Calculated properties

Calculations on TiSnSe4 [P2221] with DFT-LDA (remark: doubtful: it includes the strain energy of another functional's geometry) yield a formation energy of -0.49 eV atom⁻¹.
With hybrid DFT (HSE06), we obtain for Ge2N2O [Cmc21] (+2% uniaxial strain along [010], other dimensions held) a computed band gap of 4.36 eV.
With rMS-RPBEl, we obtain for Au2 Ba1 [P6/mmm, #191] a volume of 28.7 Å^3/atom. When it is measured, the volume is 27.44 Å³/atom (diffraction).
Calculations on C6 Mo1 Si5 [P3m1, #156] with WC (remark: doubtful: it includes the strain energy of another functional's geometry) yield a formation energy of -0.07 eV atom⁻¹.
With DFT (r2SCAN), we obtain for cotunnite HfO2 (+1.2% biaxial strain in the (001) plane) a volume of 10.0 Å^3/atom. As measured, unstrained HfO2 (P21/c) has a volume of 11.53 Å³/atom (diffraction).
With AM05, we obtain for Ag1 Ga1 Mg2 Te4 [I-42m, #121] a volume of 32.2 Å^3/atom.
Calculations on H4 S2 Sc4 Se1 Te1 [C2/m, #12] with DFT (r2SCAN) (remark: doubtful) yield a relative permittivity εr (electronic contribution, averaged over directions) of 11.08 and an isotropically averaged refractive index n(λ → ∞) of 3.328.
Calculations on Ag1 Al1 Ni1 Ti1 [F-43m, #216] with hybrid DFT (HSE06) (remark: doubtful: it includes the strain energy of another functional's geometry) yield a formation energy of -0.27 eV atom⁻¹.
Calculations on C2 N3 Ta4 Ti1 [P3m1, #156] with DFT-LDA yield a net magnetization of 0.00 μB per atom.
With DFT (r2SCAN), we obtain for Cs1 Na2 O6 Rb1 Ti2 [Amm2, #38] (+3.6% uniaxial strain along [100]) a longest Cs–neighbour distance in the first coordination sphere of 3.746 Å and a mean transverse normal strain of -0.791 %.
With HISS, we obtain for MgLa2SnO6 [R-3] (+0.8% uniaxial strain along [0001]) a computed band gap of 7.15 eV.
Calculations on Br2 Ca3 I1 Sb1 [P4/mmm, #123] with DFT (PBEsol) yield a B0 of 32 GPa.
Calculations on S1 Te1 W1 [P3m1, #156] with hybrid DFT (HSE06) yield a computed band gap of 0.00 eV.
With HISS, we obtain for linzhiite (FeSi2) (-1.6% biaxial strain in the (001) plane) (remark: without LO-TO splitting) a highest-frequency Γ mode without LO–TO splitting of 603 cm⁻¹.
With DFT (PBEsol), we obtain for As2 Si1 Ta3 Zr3 [P-62m, #189] a lowest zone-centre optic mode frequency (negative when imaginary) of -55.69 cm⁻¹.
Calculations on Al2 Ca1 F2 O8 Si2 Sr1 [C2, #5] (-0.75% biaxial strain in the (010) plane) with G0W0+BSE yield a real part of the complex refractive index at 589 nm with excitonic effects of 1.702.